First-principles data

| Crystal | Space group | Functional | Average volume per atom [A^3/atom] | experiment |
|---|---|---|---|---|
| Zn3P2S8 | I-4m2 | r2SCAN | 22.7 | Zn3P2S8 (P-4n2): volume = 21.31 Å³/atom (diffraction) |
| CuSbS | Pnma | r2SCAN | 22.5 | - |
| BaZnAsF | P4/nmm | r2SCAN | 21.4 | - |
| ScFe2BC | Cmcm | r2SCAN | 10.7 | - |